When WTe2 (Pmn21) is measured, the Young's modulus is 149.1 GPa (monolayer). Calculations on 2H-tungsten ditelluride with rev-vdW-DF2 yield a G_Hill of 33.25 GPa, an isotropic Young's modulus in the Voigt–Reuss–Hill (VRH) scheme of 78.32 GPa, a C11 of 133.9 GPa, a C12 of 25.86 GPa and a C13 of 11.73 GPa.
With PBE, we obtain for alpha-cesium lead iodide (Pm-3m) a G_Hill of 6.59 GPa, an isotropic Young's modulus in the Voigt–Reuss–Hill (VRH) scheme of 17.22 GPa, a C11 of 35.19 GPa, a C12 of 4.72 GPa and a C44 of 3.46 GPa.
Experimentally, Fe (Im-3m) has a Young's modulus of 210 GPa (welded). Experimentally, Fe (α, Im-3m) has a shear modulus of 80 GPa (298 K). With PET-OMat-S (machine-learned potential), we obtain for hcp iron a G_Hill of 130.1 GPa, an isotropic Young's modulus in the Voigt–Reuss–Hill (VRH) scheme of 322.5 GPa and an energy relative to bcc of 58.34 meV atom⁻¹.
With Stillinger-Weber (force field), we obtain for Zn3HgS3Se (P3m1) a G_Hill of 30.14 GPa, an isotropic Young's modulus in the Voigt–Reuss–Hill (VRH) scheme of 80.56 GPa, a C11 of 120.8 GPa, a C12 of 61.18 GPa, a C13 of 59.87 GPa and a C33 of 136.1 GPa.
With MACE-MPA-0 (machine-learned potential), we obtain for RuZrSr2O6 (P4/mmm) (remark: not the ground state) a G_Hill of 74.10 GPa, an isotropic Young's modulus in the Voigt–Reuss–Hill (VRH) scheme of 191.9 GPa, a Voigt-Reuss-Hill Poisson ratio ν_VRH of 0.295, a vL (polycrystal) of 6.756 km/s, a shear sound speed (polycrystalline) of 3.643 km/s and a ΘD (elastic) of 504.9 K.
Calculations on AlInY2N4 (P2/m) with PET-OMAD-S (machine-learned potential) yield a G_Hill of 84.76 GPa, an isotropic Young's modulus in the Voigt–Reuss–Hill (VRH) scheme of 219.8 GPa, a Voigt-Reuss-Hill Poisson ratio ν_VRH of 0.297, a vL (polycrystal) of 6.811 km/s, a shear sound speed (polycrystalline) of 3.663 km/s and a ΘD (elastic) of 526.8 K.
Calculations on InSc2Y2N5 (P1) (P1-type order, 63% pairs of dissimilar atoms) with MACE-MPA-0 (machine-learned potential) yield a G_Hill of 117.9 GPa, an isotropic Young's modulus in the Voigt–Reuss–Hill (VRH) scheme of 288.2 GPa, a Γ-point frequency of the computational cell's topmost phonon branch of 597.3 cm-1, a ΔE relative to the C2/m configuration of -0.157 meV atom⁻¹, a Voigt-Reuss-Hill Poisson ratio ν_VRH of 0.222 and a vL (polycrystal) of 7.594 km/s.
Calculations on Zn6Hg2S7Se (P3m1) with Stillinger-Weber (force field) yield a G_Hill of 27.84 GPa, an isotropic Young's modulus in the Voigt–Reuss–Hill (VRH) scheme of 75.15 GPa, a C11 of 123.0 GPa, a C12 of 63.59 GPa, a C13 of 62.05 GPa and a C33 of 130.0 GPa.
With SevenNet-0 (machine-learned potential), we obtain for PbSi7C8 (P3m1) a G_Hill of 102.0 GPa, an isotropic Young's modulus in the Voigt–Reuss–Hill (VRH) scheme of 256.5 GPa, a C11 of 322.1 GPa, a C12 of 117.1 GPa, a C13 of 88.61 GPa and a C33 of 350.6 GPa.
Calculations on Sn3Ge4Si5 (P3m1) with GFN1-xTB (tight binding) yield a G_Hill of 28.37 GPa, an isotropic Young's modulus in the Voigt–Reuss–Hill (VRH) scheme of 74.14 GPa, a C11 of 103.7 GPa, a C12 of 41.43 GPa, a C13 of 38.87 GPa and a C33 of 131.5 GPa.
With PBEsol, we obtain for AlSc4N5 (Immm) a G_Hill of 162.6 GPa, an isotropic Young's modulus in the Voigt–Reuss–Hill (VRH) scheme of 390.6 GPa, a Voigt-Reuss-Hill Poisson ratio ν_VRH of 0.202, a vL (polycrystal) of 10.03 km/s, a shear sound speed (polycrystalline) of 6.132 km/s and a ΘD (elastic) of 916.7 K.
In the lab, TiO2 (P42/mnm) shows a shear modulus of 111.6 GPa (Hill average of measured elastic constants), a Young's modulus of 285.1 GPa (Hill average of measured elastic constants), a C11 of 269 GPa (rutile, 298 K), a C12 of 176 GPa (rutile, single crystal, 293 K) and a C13 of 149 GPa (rutile, single crystal, 293 K). With PBEsol, we obtain for rutile titanium dioxide (P42/mnm) a G_Hill of 110.2 GPa, an isotropic Young's modulus in the Voigt–Reuss–Hill (VRH) scheme of 284.5 GPa, a C11 of 275.2 GPa, a C12 of 197.7 GPa and a C13 of 160.9 GPa.
With PET-OMat-S (machine-learned potential), we obtain for FePt3Ni2 (P2/m) a G_Hill of 99.60 GPa, an isotropic Young's modulus in the Voigt–Reuss–Hill (VRH) scheme of 248.1 GPa, a Voigt-Reuss-Hill Poisson ratio ν_VRH of 0.246, a vL (polycrystal) of 4.314 km/s, a shear sound speed (polycrystalline) of 2.505 km/s and a ΘD (elastic) of 349.9 K.
With SevenNet-0 (machine-learned potential), we obtain for CuAu-ordered Ga2PAs (keeping the Al2PAs lattice) a G_Hill of 29.67 GPa, an isotropic Young's modulus in the Voigt–Reuss–Hill (VRH) scheme of 77.79 GPa, a C11 of 108.5 GPa, a C12 of 39.41 GPa, a C13 of 53.78 GPa and a C33 of 106.6 GPa.
In the lab, Hf (P63/mmc) shows a shear modulus of 54.2 GPa (hcp, 293 K), a Young's modulus of 136.31 GPa (294 K), a C11 of 181 GPa (hcp, single crystal), a C12 of 77.2 GPa (single crystal, 298 K), a C13 of 65.5 GPa (single crystal) and a C33 of 197 GPa (hcp, single crystal). Calculations on alpha-hafnium with MACE-MPA-0 (machine-learned potential) yield a G_Hill of 50.49 GPa, an isotropic Young's modulus in the Voigt–Reuss–Hill (VRH) scheme of 132.7 GPa, a C11 of 168.0 GPa, a C12 of 81.86 GPa, a C13 of 89.83 GPa and a C33 of 221.6 GPa.
With LDA, we obtain for Ga3As2Sb (I-4m2) (keeping the Al3As2Sb lattice) a G_Hill of 39.76 GPa, an isotropic Young's modulus in the Voigt–Reuss–Hill (VRH) scheme of 98.53 GPa, a C11 of 122.5 GPa, a C12 of 22.90 GPa, a C13 of 43.86 GPa and a C33 of 99.95 GPa.